First-principles data

At the r2SCAN level, a neutral interstitial H atom in Ba1 Eu1 Si4 in P-3m1 (24-atom cell) shows a density of states within about 0.4 eV of the Fermi energy of 0.542 states/eV per atom, a spin polarization near the Fermi level of 45.41 %, a net magnetic moment of the simulation cell (spin only) of 27.58 Bohr magnetons and a maximum local spin moment of 6.737 Bohr magnetons. According to PBE+D3, Al1 Ga1 O3 in Cm (remark: doubtful: it includes the strain energy of another functional's geometry) has a formation energy from the elements of -2.43 eV per atom. At the r2SCAN+D3(BJ) level, a two-dimensional crystal of 3R-tungsten(IV) sulfide (3 layers) (remark: doubtful) shows an ionization potential of 5.37 eV. When WS2 (R3m) is measured, the ionisation energy is 5.74 eV (film, 1 layer). According to PBE+D3(BJ), a neutral P-site vacancy in Al1 B1 N1 P1 in P-6m2 (48-atom cell) has a net magnetic moment of the simulation cell (spin only) of 0.924 Bohr magnetons and a maximum local spin moment of 0.066 Bohr magnetons. According to LDA, I substituting for Te (site 1 of 4) in NbWSe2Te2 in P3m1 (1 in 12) (remark: doubtful: the average over energy may be far from the value at the Fermi level itself, and can even change the other way) has a density of states within about 0.4 eV of the Fermi energy of 0.473 states/eV per atom. At the PBE level, substitutional Si on the P site (next to 3 Al and 1 Ga) in Al1 As1 Ga2 P2 in P3m1 (1 in 8) shows an energy of substitution of 2.15 eV. According to PBE+D3(BJ), a two-dimensional crystal of Mo1 S1 Se1 in P6_3mc (1 layer) (remark: doubtful) has an electron affinity of 3.56 eV. At the PET-MAD-S 1.6 (machine-learned potential) level, the (110) facet of In1 Li1 in Pm-3m (9.4 Å film) shows an E_surf of 0.49 J/m². At the PBE level, a neutral In-site vacancy in β-NaFeO2-type lithium selenoindate (32-atom cell, from the pure elements) shows a defect formation energy of 4.01 eV. According to r2SCAN, Ge3 Pd2 Pt4 in Amm2 has a formation energy from the elements of -0.46 eV per atom. According to BLYP, the (010) surface of NaNO2 in Imm2 (13.5 Å film) has an electron affinity of 3.97 eV. According to PBE+D3(BJ), substitutional P on the S site in Pt3 S1 Se5 in P3m1 (1 in 4) has a density of states within about 0.4 eV of the Fermi energy of 0.233 states/eV per atom. At the PBEsol level, PtNiCu2 in Pmm2 shows a K_0 of 208 GPa. According to r2SCAN, a neutral S-site vacancy (next to 2 Ag, 1 As and 1 Hg) in laffittite (AgHgAsS3) (36-atom cell) has a mean outward NN displacement Δr around the defect of -0.304 Å and a greatest distance moved by any host atom of 1.162 Å. At the LDA level, hafnium(III) nitride in P6_3/mmc (remark: doubtful: it includes the strain energy of another functional's geometry) shows a formation energy from the elements of -2.15 eV per atom. In experiments on HfN (B1, Fm-3m), the formation enthalpy is -88.2 kcal/mol (298 K). According to LDA, the (110) facet of niobium monophosphide in I4_1md (7.0 Å film) has a work function φ of 4.21 eV. According to PBE, VRuCoNiSi8 in Cm has a formation energy from the elements of -0.29 eV per atom. According to WC, B4 La1 Lu1 Rh6 in P6/mmm (remark: doubtful: it includes the strain energy of another functional's geometry) has an excess enthalpy over a mechanical mixture of P6/mmm LaRh3B2 and P6/mmm LuRh3B2 of 8.699 meV atom⁻¹. At the WC level, CdMgZn2Se4 in P-42m shows a theoretical band-gap energy of 1.08 eV. According to PBEsol, the (11-20) surface of MgScGaO4 in R3m (4.9 Å film) has an E_surf of 1.35 J/m². According to PBE, the (11-20) facet of Cr1 Li1 S1 Se1 in R3m (7.2 Å film) (remark: doubtful: the gap is so narrow that the bands may be crossed or inverted) has a theoretical band-gap energy of 0.05 eV. According to PBEsol, the (11-20) facet of Cd1 Pb1 Te2 in R-3m (4.4 Å film) has an ionization potential of 4.90 eV. According to PBE, the (10-10) facet of hexagonal-diamond germanium (10.4 Å film, hydrogen-capped) has an ionization potential of 4.29 eV. According to WC, the (110) facet of ordered Ta0.25Nb0.75 in Fm-3m (9.4 Å film) (remark: doubtful: it includes the strain energy of another functional's geometry) has an E_surf of 2.42 J/m².